In experiments on AuI (P42/ncm), the volume is 32.48 Å³/atom (diffraction). Within PET-OMat (a learned potential that was trained on PBE), at its own relaxed structure and not DFT's, AuI in P42/ncm is found to have a volume of 39.3 Å³/atom.
When BF4Na (Cmcm) is measured, the volume is 12.11 Å³/atom (diffraction). ferruccite (BF$_{4}$Na) was studied in r2SCAN meta-GGA, where its volume equals 11.6 Å³/atom.
Experiment gives AsIn (F-43m) a volume of 27.79 Å³/atom (diffraction). AsIn was studied in r2SCAN0, where its volume equals 27.9 Å³/atom.
Experiment gives Si2U (I41/amd) a volume of 18.14 Å³/atom (diffraction). Within rev-vdW-DF2, alpha-Si$_{2}$U is found to have a volume of 17.9 Å³/atom.
Experimentally, Ag2In2GeSe6 (Cc) has a volume of 25.76 Å³/atom (diffraction). Within r2SCAN+rVV10, Ag2In2GeSe6 in Cc is found to have a volume of 26.1 Å³/atom.
When MnCr2S4 (Fd-3m) is measured, the volume is 18.45 Å³/atom (diffraction). Within RPBE, spinel MnCr2S4 in Fd-3m is found to have a volume of 18.9 Å³/atom.
Within r2SCAN0, Ba2YTaO6 in Fm-3m is found to have a volume of 14.9 Å³/atom.
When CdMoTeO6 (P-421m) is measured, the volume is 14.05 Å³/atom (diffraction). Within optB86b-vdW, CdMoTeO6 in P-421m is found to have a volume of 14.1 Å³/atom.
Measurements on Ba2GdInSe5 (Cmc21) find a volume of 29.57 Å³/atom (153 K, diffraction). Ba$_{2}$GdInSe$_{5}$ in Cmc2$_{1}$, orthorhombic was studied in HSE06 hybrid DFT, where its volume equals 30.6 Å³/atom.
Within DFT (PBEsol), PdIn in Pm-3m is found to have a volume of 17.1 Å³/atom.
Within vdW-DF2, chalcopyrite GaLiTe$_{2}$ in I-42d, tetragonal is found to have a volume of 33.1 Å³/atom.
Cl$_{5}$Pb$_{2}$Rb in P2$_{1}$/c, monoclinic was studied in vdW-DF2, where its volume equals 30.8 Å³/atom.
Within optB86b-vdW, L12 FePd3 in Pm-3m is found to have a volume of 14.3 Å³/atom.
When Sr2InNbO6 (P21/c) is measured, the volume is 13.35 Å³/atom (diffraction). Sr2InNbO6 in P21/c was studied in DFT (PBEsol), where its volume equals 13.3 Å³/atom.
Experiment gives EuS (Fm-3m) a volume of 26.58 Å³/atom (diffraction). Within HSE06+D3, rock-salt EuS in Fm-3m is found to have a volume of 25.1 Å³/atom.
In experiments on Cu2La (P6/mmm), the volume is 20.76 Å³/atom (diffraction). Within DFT (PBE), Cu$_{2}$La in P6/mmm, hexagonal is found to have a volume of 21.0 Å³/atom.
In the lab, CsIO3 (R3m) shows a volume of 20.37 Å³/atom (296 K, diffraction). CsIO$_{3}$ in R3m, rhombohedral was studied in r2SCAN meta-GGA, where its volume equals 20.6 Å³/atom.
Within revPBE, CuLaOTe in P4/nmm, tetragonal is found to have a volume of 21.2 Å³/atom.
When ZrNi (Cmcm) is measured, the volume is 16.65 Å³/atom (diffraction). Within B3LYP, B33 ZrNi in Cmcm is found to have a volume of 17.0 Å³/atom.
As measured, Li2B4O7 (I41cd) has a volume of 8.85 Å³/atom (diffraction). Li2B4O7 in I41cd was studied in PET-OMat (a learned potential that was trained on PBE), at its own relaxed structure and not DFT's, where its volume equals 9.6 Å³/atom.
Experimentally, Nb2O15Pb2Se4 (C2/c) has a volume of 15.45 Å³/atom (293 K, diffraction). Within vdW-DF2, Nb$_{2}$O$_{15}$Pb$_{2}$Se$_{4}$ in C2/c, monoclinic is found to have a volume of 16.9 Å³/atom.
As measured, CsSCN (Pnma) has a volume of 26.31 Å³/atom (diffraction). CsSCN in Pnma was studied in RPBE (remark: it relaxed far from the starting structure), where its volume equals 37.1 Å³/atom.
BaIn$_{2}$La$_{2}$Se$_{7}$ in Pbam, orthorhombic was studied in rVV10, where its volume equals 28.7 Å³/atom.
As measured, Sr3Cr2O8 (R-3m) has a volume of 13.89 Å³/atom (diffraction). Sr3Cr2O8 in R-3m was studied in HSE06 hybrid DFT, where its volume equals 13.9 Å³/atom.
Measurements on Cl4Cs2Cu (Pnma) find a volume of 32.86 Å³/atom (diffraction). Cl$_{4}$Cs$_{2}$Cu in Pnma, orthorhombic was studied in vdW-DF2, where its volume equals 34.7 Å³/atom.
When P2Ru (Pnnm) is measured, the volume is 14.42 Å³/atom (diffraction). Within optB88-vdW, marcasite P$_{2}$Ru is found to have a volume of 14.9 Å³/atom.
Experimentally, S4Tm2Zn (Pnma) has a volume of 23.21 Å³/atom (diffraction). olivine-type S$_{4}$Tm$_{2}$Zn was studied in rVV10, where its volume equals 23.6 Å³/atom.
As measured, HgSe (F-43m) has a volume of 27.98 Å³/atom (diffraction). Within vdW-DF-cx, zinc-blende HgSe in F-43m is found to have a volume of 29.3 Å³/atom.
In the lab, VB2 (P6/mmm) shows a volume of 7.93 Å³/atom (295 K, diffraction). Within revPBE, AlB2-type VB2 in P6/mmm is found to have a volume of 7.9 Å³/atom.
As measured, CrSi (P213) has a volume of 12.33 Å³/atom (diffraction). CrSi in P213 was studied in HSE06 hybrid DFT, where its volume equals 12.7 Å³/atom.
In the lab, MnS (F-43m) shows a volume of 21.95 Å³/atom (diffraction). β-MnS in F-43m, cubic was studied in PBE+D3 (remark: D3 may have made this false), where its volume equals 19.4 Å³/atom.
In the lab, LaBr3 (P63/m) shows a volume of 30.98 Å³/atom (diffraction). Within optB86b-vdW, hexagonal LaBr3 in P63/m is found to have a volume of 30.6 Å³/atom.